V<sub>4</sub>PdSe<sub>8</sub> [F-43m] by HSE → calculated band gap 0.00 eV
rhombohedral Eu₂AsBr [R3̄m, rhombohedral] by r²SCAN+rVV10 → calculated band gap 0.00 eV
olivine MnLiPO<sub>4</sub> by HSE → calculated band gap 5.35 eV
Ir<sub>2</sub>Rh<sub>3</sub>Co<sub>4</sub> [C2/m] by r²SCAN → calculated band gap 0.00 eV
AgBaF<sub>6</sub> [P-1] by HSE → calculated band gap 2.19 eV
C<sub>15</sub>H<sub>10</sub>N<sub>2</sub>S [P-1] by HSE → calculated band gap 3.39 eV
VYO<sub>3</sub> [P6<sub>3</sub>cm] by HSE → calculated band gap 2.31 eV [observed: VYO3 (orthorhombic perovskite, G-type spin and C-type orbital order, Pnma): band gap = 1.5 eV (single crystal, 10 K, reflectivity with Kramers-Kronig analysis)]
Rb<sub>3</sub>LiNp<sub>2</sub>S<sub>6</sub> [C2/m] by HSE → calculated band gap 2.53 eV